Simulation summary

[rVV10] rhombohedral In4Se3S (space group R3m), +0.5% uniaxial deformation along [11-20]: lowest zone-centre optic mode frequency (negative when imaginary) = 19.52 cm-1
[vdW-DF2] MoSi2 (space group Cmcm) (remark: without LO-TO splitting): highest-frequency Γ mode without LO–TO splitting = 308 cm-1; vs measured: MoSi2 (I4/mmm): highest zone-centre phonon = 440 cm⁻¹ (Raman scattering)
[TASK] trigonal Mg3Cd3S5Se (space group P3m1): electron effective mass = 0.33 m₀
[PET-OMAD-S (machine-learned potential)] trigonal In6NP4As (space group P3m1): average volume per atom = 24.1 Å³ per atom
[SevenNet-l3i5 (machine-learned potential)] cubic Fe2Rh (space group Fd-3m) (remark: without LO-TO splitting): highest-frequency Γ mode without LO–TO splitting = 462 cm-1
[optPBE-vdW] Zn6S5Te (space group Cm) (remark: doubtful: it includes the strain energy of another functional's geometry): formation energy per atom = -0.81 eV per atom
[SevenNet-l3i5 (machine-learned potential)] tetragonal KAcPb2Se4 (space group I4/mmm): average volume per atom = 31.8 Å³ per atom
[hybrid DFT (HSE06)] Ta2WMoAs4 (space group Amm2): theoretical band gap Eg = 0.00 eV